Simulation summary

| Compound | Symmetry | Case | Theory | Remark | Volume [Å³ per atom] | lab value |
|---|---|---|---|---|---|---|
| Sn2CGe | Pmm2, No. 25 | - | rev-vdW-DF2 | doubtful: it relaxed to a cell whose proportions differ from the given one's by over 8% | 21.9 | - |
| La2YLuO6 | P3m1 | - | DFT (PBEsol) | - | 14.4 | - |
| Pt2Pd2GeSi3 | Pm, No. 6 | - | r2SCAN meta-GGA | - | 15.3 | - |
| BiAlPAs | P3m1 | - | DFT (PBEsol) | - | 27.2 | - |
| MnFe2CoB2 | Cm | -0.8% biaxial strain in the (001) plane | SevenNet-0 (machine-learned potential) | - | 8.8 | - |
| WSiC2 | P63mc, No. 186 | - | DFT (PBEsol) | - | 11.5 | - |
| tantalum(V) nitride (Ta3N5) | Imm2, No. 44 | - | DFT-LDA | - | 11.2 | Ta3N5 (Cmcm): volume = 12.82 Å³/atom (diffraction) |
| cubic CsPbBr3 | Pm-3m | - | r2SCAN meta-GGA | - | 42.0 | volume = 40.45 Å³/atom (diffraction) |
| YSc2Al2N5 | R3m, No. 160 | ε_biax = +1.5% in the (10-10) plane | MACE-MPA-0+D3(BJ) (machine-learned potential) | - | 10.9 | - |
| ZnSnBi2 | R3m, No. 160 | - | r2SCAN+rVV10 | - | 34.0 | - |
| PdAuSb | P4/nmm, No. 129 | - | DFT-LDA | - | 20.1 | - |
| Ag3Cu3Sn2 | Pm, No. 6 | - | PET-MAD-S 1.6 (machine-learned potential) | - | 16.5 | - |